Calculated properties

crystal & symmetry & system & functional & volume [Å³ per atom] & expt. \\
\hline
GaInO3 & #146 & R3-type order, 88% pairs of dissimilar atoms & SevenNet-l3i5+D3(BJ) (machine-learned potential) & 11.4 & GaInO3 (P63/mmc): volume = 11.42 Å³/atom (diffraction) \\
Si2GeN4 & #1 & -0.5% uniaxial deformation along [010] & GFN1-xTB (tight binding) & 11.9 & - \\
MoSSe & #156 & (0001) in-plane biaxial strain of +0.5% & PET-OMat-S+D3(BJ) (machine-learned potential) & 18.7 & - \\
NbWS2Se2 & P-6m2 & -1.5% uniaxial strain along [11-20] & GFN1-xTB (tight binding) & 17.3 & - \\
WS2 & P63/mmc & +4.5% uniaxial strain along [1-100] & PBE+D3(BJ) & 17.9 & unstrained WS2 (P63/mmc): volume = 17.68 Å³/atom (diffraction) \\
fluoroperovskite CaCsF3 & - & - & PET-MAD-S 1.6 (machine-learned potential) & 18.4 & - \\
Sr2KAsBr2 & #187 & - & PBE+D3(BJ) & 33.5 & - \\
AlBNP & #156 & - & MACE-MPA-0 (machine-learned potential) & 11.7 & - \\
ordered Ba0.5Ca0.5TiO3 & #225 & (001) in-plane biaxial strain of +2.4% & DFT-PBEsol & 12.5 & - \\
SnGe2O6 & #5 & (010) in-plane biaxial strain of +1% & TPSS & 16.0 & - \\
WTiO5 & #107 & - & DFT-r2SCAN & 17.3 & - \\
Cd4SSe2Te & P3m1 & +1% biaxial strain in the (0001) plane & PET-OMat-S (machine-learned potential) & 30.8 & - \\